{"compound": "ordered Sn0.25Ge0.75S", "space_group": "C2/m", "system": "-1% biaxial strain in the (001) plane", "method": "PBEsol", "energy difference ΔE with respect to the unstrained lattice [meV atom⁻¹]": 1.880, "direction-averaged in-plane stress σip (positive for tension) [GPa]": -1.373}
{"compound": "Ga1 In2 P3", "space_group": "Imm2", "method": "PBE+D3", "directional harmonic mean hole mass ⟨1/mh*⟩⁻¹ [m₀]": 0.134}
{"compound": "As1 Cd1 Ge1 P1", "space_group": "R3m", "method": "r2SCAN", "density of states within about 0.2 eV of the Fermi energy [states/eV per atom]": 0.314, "mean Fermi speed [10⁵ m/s]": 3.762}
{"compound": "Cd2Nb", "space_group": "Fddd", "system": "on the lattice of Mg2Nb", "method": "PBE", "density of states within about 0.4 eV of the Fermi energy [states/eV per atom]": 0.702}
{"compound": "ordered GaP0.8As0.2", "space_group": "I-4", "method": "PBEsol", "S-wave velocity of the polycrystalline material [km s⁻¹]": 3.400, "θD from the mean sound velocity [K]": 409.6}
{"compound": "S1 Se5 Zr3", "space_group": "P3m1", "method": "HSE06@PBE", "calculated Eg (direct) [eV]": 1.930}
{"compound": "ordered In0.5Ga0.5As", "space_group": "P3m1", "method": "PBEsol", "V/N [Å³/atom]": 25.4}
{"compound": "Eu1 Hf1 O2 S1", "space_group": "P4/mmm", "method": "PBEsol", "magnetization M [μB per atom]": 1.40}
{"compound": "zinc-blende ZnO", "system": "-4.5% biaxial strain in the (110) plane, other dimensions held", "method": "Tersoff (force field)", "wavenumber of the lowest-lying optical phonon at the Brillouin zone centre (negative if imaginary) [cm⁻¹]": 698.9}
{"compound": "ordered Sc0.5Ga0.5N", "space_group": "P4/mmm", "method": "PBEsol", "modulus of rigidity (Hill average) [GPa]": 141.6, "VRH Young's modulus [GPa]": 346.5, "elastic constant C11 [GPa]": 428.9, "elastic constant C12 [GPa]": 70.26, "elastic constant C13 [GPa]": 134.2, "elastic constant C33 [GPa]": 348.0}
{"compound": "As2 B1 Ga2 Sb1", "space_group": "Cm", "method": "PBE", "remark": "doubtful", "density of states within about 0.2 eV of the Fermi energy [states/eV per atom]": 0.044}
{"compound": "Ga1 O4 P1", "space_group": "I-4", "method": "PBEsol", "CBM effective mass [m₀]": 0.56}
{"compound": "B-Ta2O5", "method": "LDA", "directional harmonic mean hole mass ⟨1/mh*⟩⁻¹ [m₀]": 3.889}
{"compound": "high tridymite (SiO2)", "system": "-3% biaxial strain in the (11-20) plane, other dimensions held", "method": "PBE+D3(BJ)", "CBM effective mass [m₀]": 1.26, "measured": "SiO2 (amorphous): electron mass 0.5 m_e (film, tunnelling effective mass, thermally grown thin oxide, Fowler-Nordheim tunnelling)"}
{"compound": "Cr1 Ge2 Mn1", "space_group": "Fm-3m", "method": "MACE-MPA-0 (machine-learned potential)", "V/N [Å³/atom]": 13.9}
{"compound": "ordered Hf0.5Ti0.5C", "space_group": "P4/mmm", "method": "PBEsol", "ΔEf [eV/atom]": -0.91}
{"compound": "Ni1 Pd1 Si2", "space_group": "P2_1", "system": "at 8 GPa", "method": "PBEsol", "largest Ni–ligand distance in the first coordination shell [Å]": 2.757, "volume strain εV [%]": -3.958}
{"compound": "I2 Ni2 O1 S1", "space_group": "Pmm2", "system": "+1.2% shear strain between [010] and [001]", "method": "LDA", "calculated Eg [eV]": 0.00}
{"compound": "Ni1 V2", "space_group": "Fm-3m", "system": "at 6 GPa", "method": "MEAM (force field)", "remark": "without LO-TO splitting", "ω_max(Γ) [cm⁻¹]": 319}
{"compound": "Ir4 Zn1 Zr1", "space_group": "F-43m", "system": "at 4.5 GPa", "method": "MACE-MPA-0 (machine-learned potential)", "V/N [Å³/atom]": 16.1}
{"compound": "In5AlAs2Sb4", "space_group": "P3m1", "method": "PET-OMAD-S (machine-learned potential)", "V/N [Å³/atom]": 31.4}
{"compound": "cinnabar-type HgSe", "space_group": "P3221", "system": "on the lattice of HgS", "method": "rev-vdW-DF2", "wavenumber of the lowest-lying optical phonon at the Brillouin zone centre (negative if imaginary) [cm⁻¹]": 35.07}
{"compound": "ordered GeS0.75Se1.25", "space_group": "C2", "system": "-2% biaxial strain in the (001) plane", "method": "PBE", "remark": "doubtful", "directional harmonic mean hole mass ⟨1/mh*⟩⁻¹ [m₀]": 0.576}
{"compound": "Mn1 O4 P1", "space_group": "Cmcm", "system": "-1% biaxial strain in the (001) plane", "method": "SevenNet-0 (machine-learned potential)", "V/N [Å³/atom]": 11.2}
{"compound": "Br1 Cu1", "system": "sheet, on the lattice of CuI", "method": "rSCAN", "calculated Eg [eV]": 1.94}
{"compound": "Sn5Ge3O8", "space_group": "Cm", "method": "vdW-DF-cx", "remark": "doubtful: it includes the strain energy of another functional's geometry", "ΔEf [eV/atom]": -1.27}
{"compound": "Ba1 Cr2 O6 Sr1", "space_group": "Fm-3m", "system": "+3% biaxial strain in the (001) plane", "method": "PBEsol", "calculated Eg [eV]": 0.00}
{"compound": "Cd1 Mn1 Se2", "space_group": "R-3m", "system": "-2.4% biaxial strain in the (0001) plane", "method": "MACE-MPA-0 (machine-learned potential)", "energy difference ΔE with respect to the unstrained lattice [meV atom⁻¹]": 7.905, "direction-averaged in-plane stress σip (positive for tension) [GPa]": -2.390}
{"compound": "L21 Ni2MnIn", "method": "PBEsol", "magnetization M [μB per atom]": 1.03, "measured": "saturation moment per atom 1.1 μB"}
{"compound": "CdS", "space_group": "P63/mmc", "method": "PBEsol+D3(BJ)", "remark": "doubtful: it includes the strain energy of another functional's geometry", "energy difference ΔE with respect to the wurtzite phase [meV atom⁻¹]": 34.48}
{"compound": "Ge4 Hf1 Si4 Ti2 Zr1", "space_group": "C222", "system": "-1.5% uniaxial strain along [010]", "method": "r2SCAN", "largest Ti–ligand distance in the first coordination shell [Å]": 2.960, "mean lateral strain ε_lat [%]": 0.311}
{"compound": "O4 Ta1 Y1", "space_group": "P-4m2", "system": "at 2 GPa", "method": "GW (G0W0@LDA)", "calculated Eg (direct) [eV]": 4.450, "measured": "O4 Ta1 Y1 (C2/c) at ambient pressure: band gap 5.0 eV (transmittance)"}